Computed values

Calculations on F substituting for O (next to 2 Si) in TiSi2O6 (C222) (16.7% F) with DFT (LDA) yield a calculated largest energy gap near the Fermi level of 2.920 eV and a calculated occupied-unoccupied gap of 0.000 eV. With PBE0@PBE, we obtain for the neutral V_Se defect (site 3 of 3) in W₂SSe₃ (No. 164) (simulation box of 36 atoms) (remark: doubtful) a calculated largest energy gap near the Fermi level of 1.326 eV. With DFT-HSE06, we obtain for the neutral Te_Ge defect in a sheet of GeTe (germanium(II) telluride) (simulation box of 36 atoms) a calculated largest energy gap near the Fermi level of 0.660 eV and a calculated occupied-unoccupied gap of 0.660 eV. With DFT-PBE, we obtain for S substituting for Cl in rock-salt AgCl (Fm-3m) (25% S) a calculated largest energy gap near the Fermi level of 0.402 eV and a calculated occupied-unoccupied gap of 0.000 eV. In experiments on undoped AgCl (Fm-3m), the band gap is 3.2 eV (indirect). With HSEsol, we obtain for the barium strontium zirconium oxide BaSrZr₂O₆ (No. 121) a calculated largest energy gap near the Fermi level of 4.960 eV and a calculated occupied-unoccupied gap of 4.960 eV. Calculations on WSeS (tungsten sulfide selenide) (No. 156) with DFT-HSE06 yield a calculated largest energy gap near the Fermi level of 1.326 eV and a calculated occupied-unoccupied gap of 1.326 eV. Measurements on WSeS (R3m) find an optical gap of 1.84 eV (film, 1 layer, photoluminescence band centre). Calculations on WMoS₂Se₂ (No. 187) with DFT-PBE yield a calculated largest energy gap near the Fermi level of 0.569 eV and a calculated occupied-unoccupied gap of 0.569 eV. Experiment gives WMoS2Se2 (alloy, P63/mmc) an optical gap of 1.74 eV (nanostructure, UV-Vis absorbance). Calculations on the lithium sodium fluoride Li₄NaF₅ (No. 139) with HSE06@PBE yield a calculated largest energy gap near the Fermi level of 10.17 eV and a calculated occupied-unoccupied gap of 10.17 eV. With PBE+D3(BJ), we obtain for the Zn_Ga defect (site 2 of 2) in In₂Ga₂SSe₃ (No. 156) (site fraction 1/8) (remark: doubtful: the moment doesn't fit the electron count, so bands are partly filled on this k-mesh) a calculated largest energy gap near the Fermi level of 0.283 eV and a calculated occupied-unoccupied gap of 0.000 eV. With r2SCAN+rVV10, we obtain for the neutral Sᵢ defect in hafnium zirconium sulfide HfZrS₄ (No. 10) (simulation box of 24 atoms) a calculated largest energy gap near the Fermi level of 1.375 eV and a calculated occupied-unoccupied gap of 1.375 eV. With DFT-PBE, we obtain for the neutral V_O defect in CoAl₂O₄ (cobalt(II) aluminate) (No. 227) (simulation box of 28 atoms) a calculated largest energy gap near the Fermi level of 0.222 eV and a calculated occupied-unoccupied gap of 0.222 eV. Measurements on CoAl2O4 (Fd-3m) find a band gap of 3.9 eV (powder, nanostructure, diffuse reflectance). Calculations on PbBr₂ (plumbous bromide) (No. 156) with HSE03 yield a calculated largest energy gap near the Fermi level of 3.169 eV and a calculated occupied-unoccupied gap of 3.169 eV. In experiments on PbBr2 (Pnma), the band gap is 4.1 eV (8 K, two-photon excitation spectroscopy). Calculations on the neutral Sc_Ga defect (site 1 of 6) in scandium aluminum gallium oxide ScAlGa₆O₁₂ (No. 1) (simulation box of 40 atoms) with rSCAN yield a calculated largest energy gap near the Fermi level of 3.356 eV and a calculated occupied-unoccupied gap of 3.356 eV. Calculations on the neutral Bᵢ defect in BN (boron nitride) (No. 187) (simulation box of 48 atoms) with rVV10 yield a calculated largest energy gap near the Fermi level of 0.984 eV and a calculated occupied-unoccupied gap of 0.821 eV. Experiment gives undoped BN (P-6m2) an optical gap of 6.04 eV (deep-UV cryogenic micro-photoluminescence of the exciton). Calculations on a neutral Se vacancy in 2H-WSe2 (P63/mmc) (under +0.8% of biaxial strain in the (0001) plane, 24-atom cell) with r2SCAN0 yield a calculated largest energy gap near the Fermi level of 1.785 eV and a calculated occupied-unoccupied gap of 1.785 eV. Experimentally, undoped WSe2 (layer-type, P63/mmc) has a band gap of 1.2 eV. Calculations on chalcopyrite CGSe with DFT-r2SCAN yield a calculated largest energy gap near the Fermi level of 0.583 eV and a calculated occupied-unoccupied gap of 0.583 eV. As measured, it has a band gap of 1.67 eV (chalcopyrite, direct). With PBE0, we obtain for the neutral V_Br defect in wurtzite lithium bromide (simulation box of 36 atoms) a calculated largest energy gap near the Fermi level of 3.841 eV, a calculated occupied-unoccupied gap of 2.007 eV, a total magnetization of the cell of 1 μ_B and a largest on-site spin moment of 0.013 μ_B. In experiments on undoped LiBr (Fm-3m), the band gap is 7.6 eV. With r2SCAN+D3(BJ)-ATM, we obtain for the Al_Be defect in anti-bixbyite triberyllium diphosphide (site fraction 1/24) a calculated largest energy gap near the Fermi level of 1.115 eV and a calculated occupied-unoccupied gap of 0.000 eV. With DFT-PBEsol, we obtain for the neutral V_N defect (site 3 of 3) in scandium indium nitride Sc₄InN₅ (No. 166) (simulation box of 30 atoms) a calculated largest energy gap near the Fermi level of 0.823 eV and a calculated occupied-unoccupied gap of 0.000 eV. With rev-vdW-DF2, we obtain for C substituting for N (site 3 of 5) in Al2B3N5 (Cm) (6.67% C) a calculated largest energy gap near the Fermi level of 2.166 eV and a calculated occupied-unoccupied gap of 0.000 eV. Calculations on As substituting for Se in a sheet of Ga2SeS (1 in 8) with DFT-HSE06 yield a calculated largest energy gap near the Fermi level of 1.675 eV, a calculated occupied-unoccupied gap of 0.851 eV, a total magnetization of the cell of 1 μ_B and a largest on-site spin moment of 0.271 μ_B. With DFT-HSE06, we obtain for HfSi₇C₈ (No. 6) a calculated largest energy gap near the Fermi level of 2.617 eV and a calculated occupied-unoccupied gap of 2.617 eV. Calculations on the neutral Zn_Mg defect in magnesium zinc oxide MgZn₂O₃ (No. 4) (simulation box of 24 atoms) with DFT-r2SCAN yield a calculated largest energy gap near the Fermi level of 1.761 eV and a calculated occupied-unoccupied gap of 1.761 eV. When MgZn2O3 (alloy, P63mc) is measured, the band gap is 3.99 eV (film, optical transmission). With revPBE+D3(BJ), we obtain for PbGeC2 (P-4m2) a calculated largest energy gap near the Fermi level of 1.110 eV and a calculated occupied-unoccupied gap of 1.110 eV. With DFT-PBEsol, we obtain for the S_Cl defect in Li₂ZnCl₄ (lithium zinc chloride) (No. 141) (site fraction 1/16) (remark: doubtful) a calculated largest energy gap near the Fermi level of 2.945 eV. With HSE06@PBE, we obtain for the indium aluminum oxide InAl₃O₆ (No. 8) a calculated largest energy gap near the Fermi level of 4.979 eV and a calculated occupied-unoccupied gap of 4.979 eV. With HSE06@PBE, we obtain for HfZrSiGeO₈ (No. 119) a calculated largest energy gap near the Fermi level of 6.855 eV and a calculated occupied-unoccupied gap of 6.855 eV. With DFT-r2SCAN, we obtain for Cl substituting for S (next to 3 Mo) in WMoS4 (P-6m2) (2.78% Cl) a calculated largest energy gap near the Fermi level of 0.862 eV and a calculated occupied-unoccupied gap of 0.000 eV. Experiment gives undoped WMoS4 (alloy, P63/mmc) a band gap of 1.4 eV (photoluminescence at ambient conditions). Calculations on the neutral V_O defect in TiSiO₄ (titanium orthosilicate) (No. 216) (simulation box of 24 atoms) with DFT-PBE yield a calculated largest energy gap near the Fermi level of 2.480 eV and a calculated occupied-unoccupied gap of 2.480 eV. Calculations on a neutral In vacancy (site 2 of 2) in In2GaAl2P5 (Cm) (30-atom cell) with r2SCAN+rVV10 (remark: doubtful: the moment doesn't fit the electron count, so bands are partly filled on this k-mesh) yield a calculated largest energy gap near the Fermi level of 1.087 eV and a calculated occupied-unoccupied gap of 0.000 eV. Calculations on a neutral Na-on-Ag antisite (site 1 of 2) in Ag3Na5O4 (I4/mmm) (24-atom cell) with DFT-PBE yield a calculated largest energy gap near the Fermi level of 0.479 eV and a calculated occupied-unoccupied gap of 0.479 eV. Calculations on the S_N defect (site 1 of 2) in phenacite-type trigermanium tetranitride (site fraction 1/16) with WC yield a calculated largest energy gap near the Fermi level of 1.300 eV and a calculated occupied-unoccupied gap of 0.000 eV.